Computed values

crystal; space group; case; theory; remark; ionization potential [eV]; measured
SiS2; P21/c, #14; 2D sheet, 2 layers; SCAN; -; 6.75; -
MgO; -; (110)-cut slab, about 10 Å thick, with Zn for the outermost Mg; PBE; -; 5.64; -
InGaSe2; R3m; sheet, 3 layers; PBE+D3; doubtful; 5.62; -
ordered InTe0.5S0.5 (100); Pmn21, #31; 8.4 Å film; RPBE; -; 5.28; -
ferroelectric LiNbO3 (11-20); R3c, #161; 10.3 Å film; HSE06@PBE; -; 8.15; -
ZrSSe; P-3m1, #164; 2D sheet, 1 layer; PBE+D3(BJ); doubtful; 6.49; -
AlCl3; C2/m, #12; 2D sheet, 4 layers; r²SCAN+D4; -; 8.15; -
ordered Cd0.5Zn0.5Te (11-20); R3m, #160; 9.0 Å film; PBE; -; 5.29; -
brucite MgH2O2; P-3m1, #164; 2D sheet, 2 layers; PBE+D3(BJ); -; 4.48; -
PbMgSe2 (11-20); R-3m, #166; 4.1 Å film; WC; -; 5.30; -
Nowotny–Juza LiZnN (110); -; 5.2 Å film; PBE+D3(BJ); -; 4.04; -
SiGe3H; -; sheet, with F for the outermost H; HSE06; -; 7.57; -
3R-MoS2; R3m; sheet, 1 layer; LDA; -; 6.04; MoS2 (2H monolayer, P63/mmc): ionisation energy 6.02 eV (monolayer, UPS)
YScN2; C2/m; (010) surface, 6.6 Å film; HSEsol; -; 3.52; -
YAlO3 (11-20); R-3c, #167; 5.3 Å film; LDA; -; 6.60; -
NaAsF6 (001); Fm-3m, #225; 4.0 Å film; LDA; -; 9.75; -
Si2N2O; -; (010)-cut slab, about 8 Å thick; PBEsol; -; 6.58; -
KSnAs (10-10); P63mc, #186; 7.1 Å film; HSEsol; -; 3.36; -
ordered Si0.5Ge0.5 (010); Ama2, #40; 11.1 Å film, hydrogen-capped; PBE0@PBE; -; 5.46; -
ordered Si0.5Sn0.5 (0001); P-6m2, #187; 7.0 Å film, hydrogen-capped; r²SCAN+rVV10; -; 4.72; -
CdCl2-type CoCl2; R-3m, #166; 2D sheet, 4 layers; PBE+U; -; 7.37; -
α-quartz BeF2 (0001); P3121, #152; 12.2 Å film; r²SCAN+D4; -; 10.16; -
GeSiO4; P-421m; (100) surface, 4.3 Å film; PBE; -; 8.45; -
Ge2N2O (010); Cc, #9; 10.8 Å film; PBE; -; 6.70; -